ordered Hf0.5Zr0.5Br4 (space group P2) by optB88-vdW → calculated minimum direct band gap 2.769 eV
Ga2PAs (space group R3m), on the lattice of In2PAs by PBE0 → calculated minimum direct band gap 0.442 eV; vs experimental value: GaP0.5As0.5 (alloy, F-43m): smallest direct gap = 2.04 eV (polycrystal, 1e+17 carriers per cm³, 300 K, electroreflectance)
Ga2Al2AsP3 (space group Fmm2), +2% uniaxial strain along [010], other dimensions held by SevenNet-l3i5 (machine-learned potential) → strain energy 3.488 meV atom⁻¹, uniaxial tensile stress (negative in compression) 2.569 GPa
Y2InGaO6 (space group P-6m2) by PBEsol → me* 0.37 m_0
ordered KCl0.5Br0.5 (space group R-3m) by PBEsol → lowest zone-centre optic mode frequency (negative when imaginary) 86.60 1/cm
Nb3MoO6 (space group R3) by PBEsol → volume per atom 11.1 Å³/atom
PtBi2 (space group P-3m1), started as P-3m1 by PBEsol → density 12.84 g/cm³, average distance from each atom to its closest neighbor 2.760 angstrom, unit-cell edge length a 4.065 angstrom, lattice parameter c 5.539 angstrom, smallest separation between any platinum atom and another atom 2.760 angstrom; vs experimental value: PtBi2 (pyrite, Pa-3): density = 13.526 g/cm³ (298 K)
NbW2Mo2Si10 (space group Fmmm), +1.6% biaxial strain in the (100) plane by PBEsol → average DOS within approximately ±0.4 eV of the Fermi level 0.225 states/eV per atom, strain energy 11.35 meV atom⁻¹, mean in-plane stress (negative in compression) 8.188 GPa
ordered LiCl0.8Br0.2 (space group R-3m) by PBE0 → calculated energy band gap 7.24 eV
wurtzite InN, +1% biaxial strain in the (11-20) plane by PW91 → volume per atom 16.6 Å³/atom; vs experimental value: unstrained InN (P63mc): volume = 15.39 Å³/atom (diffraction)
Cd3Zn2S3Se2 (space group R3m), -1.5% uniaxial strain along [1-100] by PBEsol → direction-averaged hole mass mh (harmonic mean) 0.247 m_0, strain energy 1.089 meV atom⁻¹, uniaxial tensile stress (negative in compression) -0.868 GPa
HfZrVN3 (space group P-3m1), P-3m1 order with 0% unlike pairs by LDA (remark: doubtful) → ΔE vs. P3m1 order 2.618 meV atom⁻¹
ZnSiN2 (space group R3m), +1.6% biaxial strain in the (0001) plane by PBEsol → lowest zone-centre optic mode frequency (negative when imaginary) 158.0 1/cm
ScH3O3 (space group P63), on the lattice of YH3O3 by PBEsol → ⟨ε∞⟩ 3.861, directionally averaged long-wavelength refractive index 1.965, optical birefringence (extraordinary minus ordinary) 0.077
ZrNbN2 (space group P4/mmm), -4.5% biaxial strain in the (001) plane, other dimensions held by PBE → average DOS within approximately ±0.2 eV of the Fermi level 0.357 states/eV per atom, Fermi-surface average of vF 9.622 10⁵ m/s
24R-SiC by PBE → calculated energy band gap 1.73 eV; vs experimental value: band gap = 2.73 eV (24R, 8 K, exciton energy gap)
InPS4 (space group I-4), +1.5% biaxial strain in the (100) plane, other dimensions held by r2SCAN → lowest zone-centre optic mode frequency (negative when imaginary) 80.00 1/cm, ⟨ε∞⟩ 4.993, directionally averaged long-wavelength refractive index 2.234; vs experimental value: unstrained InPS4 (I-4): refractive index = 2.5125 (at 508.6 nm, along c)
Ga7AlAs6Sb2 (space group Pm) by PBEsol → volume per atom 24.2 Å³/atom
Sc2AlN3 (space group C2/m), -3% uniaxial strain along [100] by PBEsol (remark: doubtful: the gap is so narrow that the bands may be inverted) → direction-averaged hole mass mh (harmonic mean) 0.411 m_0
BaTiO3 (space group Amm2), +2.4% biaxial strain in the (100) plane by rigid-ion Morse (force field) (remark: doubtful) → volume per atom 13.1 Å³/atom; vs experimental value: unstrained BaTiO3 (Amm2): volume = 12.87 Å³/atom (diffraction)
MgGeN2 (space group R3m) by PET-OMAD-S (machine-learned potential) → volume per atom 12.0 Å³/atom
ZrHfInC (space group P-6m2), on the lattice of ZrTiInC by r2SCAN → average DOS within approximately ±0.2 eV of the Fermi level 0.250 states/eV per atom
WMoS4, sheet, +1.5% uniaxial strain in its plane, at right angles to a shortest lattice vector by PBE → in-plane lateral strain -0.338 %
brucite-type H2CoO2, +1.6% biaxial strain in the (0001) plane by rev-vdW-DF2 (remark: doubtful: the average over energy may be far from the value at the Fermi level itself, and can even change the other way) → average DOS within approximately ±0.2 eV of the Fermi level 0.998 states/eV per atom
tetragonal zircon BiVO4, at 3 GPa by LDA → calculated energy band gap 2.31 eV
Fe2Pt3Pd3 (space group P4mm) by EAM (force field) → lowest zone-centre optic mode frequency (negative when imaginary) 88.87 1/cm
Mg3CdZn4O8 (space group Pm), +2.4% biaxial strain in the (001) plane by HSE06@PBE → calculated minimum direct band gap 2.976 eV
Ti2CSi (space group Pmmn) by r2SCAN → average DOS within approximately ±0.2 eV of the Fermi level 0.343 states/eV per atom
cubic GaSb by RPBE → ΔE (vs. Pm-3m phase) -357.6 meV atom⁻¹
VSi4C5 (space group Imm2), on the lattice of NbSi4C5 by r2SCAN → average DOS within approximately ±0.2 eV of the Fermi level 0.206 states/eV per atom, near-EF spin polarization 99.88 %, maximum local spin moment 0.794 Bohr magnetons
ZrNb2MoN4 (space group Cm), +3% biaxial strain in the (100) plane by r2SCAN → longest Zr bond length in the first coordination shell 2.338 angstrom, ε⊥ (normal to the (100) plane) -1.602 %
pre-perovskite PbTiO3 by r2SCAN → E_f -2.55 eV per atom; vs experimental value: PbTiO3 (tetragonal, P4mm): formation enthalpy = -1145.2 kJ/mol (298 K)